CeWO4Br (Pc): theory against experiment

Volume. Calculations give 16.51 Å³/atom with r2SCAN+U. Experiment gives 16.59 Å³/atom (296 K, diffraction).